Calculated properties

| Crystal | Symmetry | System | Functional | Remark | Magnetic moment [μB per atom] | lab value |
|---|---|---|---|---|---|---|
| cubic ZnFeMn2 | F-43m, No. 216 | - | DFT-r2SCAN | - | 2.5 | - |
| tetragonal Mn2CaP2 | I4/mmm, No. 139 | - | DFT-PBEsol | - | 0.4 | - |
| rhombohedral BiOsBa2O6 | R-3, No. 148 | uniaxial ε_[1-100] = +1.5%, ε⊥ = 0 | rev-vdW-DF2 | not the ground state | 0.3 | - |
| L12 Co3Ti | - | (001) in-plane biaxial strain of -0.75% | WC | - | 0.7 | - |
| tetragonal Fe5W3 | P4/mmm, No. 123 | 1.5 GPa | LDA (VWN) | - | 1.1 | - |
| cubic AlNiRuTi | F-43m, No. 216 | using the TiRuRhAl cell parameters | MS2 | - | 0.2 | - |
| orthorhombic Cd2Fe | Cmcm, No. 63 | using the FeZn2 cell parameters | DFT-HSE06 | - | 0.9 | - |
| rhombohedral CrRbTe2 | R3m, No. 160 | - | DFT-HSE06 | - | 0.8 | - |
| tetragonal Al2PdIr2FeTi2 | P-4m2, No. 115 | (001) in-plane biaxial strain of +2% | DFT-PBEsol | - | 0.1 | - |
| rhombohedral PbVO2 | R-3m, No. 166 | -2% axial strain in the [11-20] direction | DFT (LDA) | - | 0.4 | - |
| hexagonal Mo2PtReS8 | P-6m2, No. 187 | - | DFT (LDA) | - | 0.0 | - |
| CaCrF6 | R-3m | on the lattice of SrCrF6 | SOGGA11 | - | 0.2 | - |
| monoclinic Ni6Co2FeMn | Pm, No. 6 | - | r2SCAN+rVV10 | - | 1.4 | - |
| CsErS2 | R-3m | -2.4% biaxial strain in the (0001) plane | DFT-r2SCAN | - | 0.8 | - |
| hexagonal dicobalt silicide (Co2Si) | P-62m, No. 189 | - | DFT-HSE06 | - | 0.7 | - |
| orthorhombic Zn2Fe2OSe3 | C222, No. 21 | using the Fe2Zn2OTe3 cell parameters | DFT-HSE06 | doubtful: it relaxed to a cell whose proportions differ from the given one's by over 8% | 0.0 | - |
| hexagonal GaFe3Si2 | P6/mmm, No. 191 | (0001) in-plane biaxial strain of -0.8% | AM05 | - | 0.0 | - |
| orthorhombic Ni4Fe | Immm, No. 71 | - | DFT-r2SCAN | - | 1.2 | Ni0.8Fe0.2 (alloy, Fm-3m): saturation moment per atom 1 μB |
| cubic CmNi2 | Fd-3m, No. 227 | - | DFT-PBEsol | not the ground state | 2.3 | - |
| L10 iron platinum | P4/mmm, No. 123 | +3% axial strain in the [100] direction | r2SCAN+SOC | - | 1.8 | unstrained FePt (P4/mmm): net moment 1.7 μB/atom |
| FeAuF6 | R-3 | -0.8% biaxial strain in the (10-10) plane | r2SCAN+rVV10 | - | 0.4 | - |
| hexagonal Zn3V | P6_3/mmc, No. 194 | - | vdW-DF-cx | - | 0.2 | - |
| tetragonal Al3Fe4 | I4/mmm, No. 139 | +1.5% axial strain in the [001] direction | DFT (LDA) | - | 1.1 | - |
| Gd3AlC | Pm-3m | -3.6% biaxial strain in the (001) plane | PBEsol+U | - | 4.3 | - |
| tetragonal SnNiCdSe4 | I-4, No. 82 | using the CdZnSnSe4 cell parameters | DFT-PBEsol | - | 0.3 | - |
| Rb2MoCl4Br2 | I4/mmm | - | AM05 | - | 0.2 | - |
| tetragonal GaCo2Y3 | P4/mmm, No. 123 | (001) in-plane biaxial strain of -1.5% | DFT-HSE06 | doubtful | 0.2 | - |
| Gd6As2PSb3 | C2/m | - | HSE12 | - | 3.5 | - |
| tetragonal CuNiCo | I4mm, No. 107 | - | HISS | - | 0.9 | - |
| orthorhombic Cd2ZnFe9 | Cmmm, No. 65 | - | DFT-PBEsol | doubtful | 0.8 | - |
| tetragonal NiCrBaAs2 | I-4m2, No. 119 | (100) in-plane biaxial strain of +3.6% | r2SCAN+rVV10 | doubtful | 0.4 | - |
| L12 MnNi3 | Pm-3m | +1% uniaxial strain along [001] | DFT-r2SCAN | - | 1.4 | unstrained MnNi3 (Cu3Au(L1_2) type, ordered, Pm-3m): saturation moment per atom 1.1 μB (extrapolated to 0 K, highest reported value) |